DFT results

Calculations on chlorine replacing boron (Cl_B) in B2FeMnSc [I-4m2] (with 25% chlorine) with PBEsol yield a density of states within about 0.4 eV of the Fermi energy of 0.591 states/eV per atom, a spin polarisation of the electronic states near the Fermi level of -2.69 %, a cell spin magnetic moment of 5.436 μB and a max. atomic spin moment m_s of 1.691 μB.
With PBEsol, we obtain for indium replacing zinc (In_Zn) in Ni2Se4Zn [I41/amd] (sublattice concentration 1/4) a density of states within about 0.4 eV of the Fermi energy of 0.598 states/eV per atom.
With PBEsol, we obtain for the (10-10) surface of AlAuNiZr [P-3m1] (7.4 Å thick film) a computed bandgap energy of 0.00 eV.
With r2SCAN, we obtain for NiO3Sr [P63mc] a computed minimum direct energy gap of 1.921 eV.
Calculations on F6MgMo [C2/m] with rVV10 yield a magnetic moment per atom of 0.25 μB per atom.
With mBEEF, we obtain for a (110)-oriented film of AlMoTi2 (around 14 angstroms thick, outermost titanium swapped out for tantalum) an E_vac − E_F of 4.96 eV.
Calculations on antimony replacing silicon (Sb_Si) in Mg2Si [Pnma] (sublattice concentration 1/16) with r²SCAN+SOC (remark: doubtful: it includes the strain energy of another functional's geometry) yield a substitution energy E_sub of -0.78 eV.
With PET-MAD-S 1.6 (machine-learned potential), we obtain for CGe2Si3 [Cmc21] an aggregate shear-wave velocity V_S of 4.366 km/s and a Debye temperature Θ_D from the average sound velocity of 562.1 K.
Calculations on the (110) surface of TiRuPtAl [P4mm] (6.6 Å film) with PBEsol yield a density of states within about 0.2 eV of the Fermi energy of 0.459 states/eV per atom.
With r2SCAN, we obtain for Cu2In2SSe4Zn [Cm] a ΔE_f of -0.62 eV atom⁻¹.
Calculations on the (110) surface of ScIrCoGa [F-43m] (12.9 Å film) with PBEsol yield an E_vac − E_F of 4.29 eV.
Calculations on HgS2Zr [R-3m] with PBEsol (remark: doubtful: it relaxed to a cell whose proportions differ from the given one's by over 8%) yield a polycrystalline shear modulus in the Voigt-Reuss-Hill approximation of 16.11 GPa, a polycrystalline Young's modulus (Hill) of 39.72 GPa, a c11 of 94.58 GPa, a c12 of 17.91 GPa, a c13 of 2.71 GPa and a c33 of 28.51 GPa.
With r2SCAN, we obtain for InTaO4 [C2] a cell volume per atom of 12.2 Å³ per atom. In the lab, InTaO4 (P2/c) shows a volume of 11.98 Å³/atom (diffraction).
Calculations on hafnium replacing scandium (Hf_Sc) in AgSc2Zn [P4/mmm] (sublattice concentration 1/16) with HSEsol yield a density of states within about 0.4 eV of the Fermi energy of 0.543 states/eV per atom.
With PBEsol, we obtain for InNbTi2 [Cmcm] a computed bandgap energy of 0.00 eV.
Calculations on C5HfTi4 [I4/mmm] with r²SCAN+rVV10 yield a cell volume per atom of 10.6 Å³ per atom.